{"formula": "TaWMo2", "sg": "Fm-3m", "case": "(110) surface, 9.0 Å film", "xc": "PBE", "workfunction [eV]": 4.57}
{"formula": "MgZn2-type BaMg2 (10-10)", "case": "16.8 Å thin film", "xc": "AM05", "workfunction [eV]": 1.18}
{"formula": "SrCu2Ga (11-20)", "sg": "R-3m", "case": "6.3 Å thin film", "xc": "PBEsol", "workfunction [eV]": 3.51}
{"formula": "ThCr2Si2-type BaRu2As2 (101)", "sg": "I4/mmm", "case": "11.8 Å thin film", "xc": "r2SCAN", "workfunction [eV]": 4.22}
{"formula": "NiCu2", "sg": "Fm-3m", "case": "(111) surface, 12.7 Å film", "xc": "vdW-DF-cx", "workfunction [eV]": 5.21}
{"formula": "SnSi2CGe2 (100)", "sg": "I-4m2", "case": "5.5 Å thin film", "xc": "PBE", "workfunction [eV]": 4.82}
{"formula": "YVS6", "sg": "Pm", "case": "freestanding sheet, 1 ML", "xc": "rVV10", "remark": "doubtful", "workfunction [eV]": 5.95}
{"formula": "graphite (carbon)", "sg": "P6_3/mmc", "case": "freestanding sheet, 5-layer stack", "xc": "r2SCAN+rVV10", "workfunction [eV]": 4.31, "lab value": "C (P63/mmc): work function = 4.8 eV (film, 7 layers, Kelvin probe force microscopy in ultra-high vacuum)"}
{"formula": "WPb2 (0001)", "sg": "P6_222", "case": "12.7 Å thin film", "xc": "PBE", "workfunction [eV]": 4.12}
{"formula": "TiNiGeV (100)", "sg": "Pmn2_1", "case": "8.4 Å thin film", "xc": "PBEsol", "remark": "doubtful", "workfunction [eV]": 4.53}
{"formula": "Mg3Cu5 (010)", "sg": "Amm2", "case": "12.0 Å thin film", "xc": "PBE", "workfunction [eV]": 4.24}
{"formula": "pyrite-type palladium diselenide (001)", "case": "12.7 Å thin film", "xc": "LDA", "workfunction [eV]": 5.11, "lab value": "PdSe2 (puckered pentagonal layered, Pbca): work function = 4.88 eV (film, 20 layers, Kelvin probe force microscopy)"}
{"formula": "1T-TiSSe", "case": "freestanding sheet, 5-layer stack", "xc": "r2SCAN+SOC", "workfunction [eV]": 5.59}
{"formula": "PdMg3", "sg": "Pm-3m", "case": "(111) surface, 4.8 Å film", "xc": "PBEsol", "workfunction [eV]": 3.93}
{"formula": "HfZrS2Te2", "case": "sheet", "xc": "PBE", "remark": "doubtful", "workfunction [eV]": 4.62}
{"formula": "Ga2CO (11-20)", "sg": "P3m1", "case": "8.3 Å thin film", "xc": "PBE", "remark": "doubtful", "workfunction [eV]": 5.01}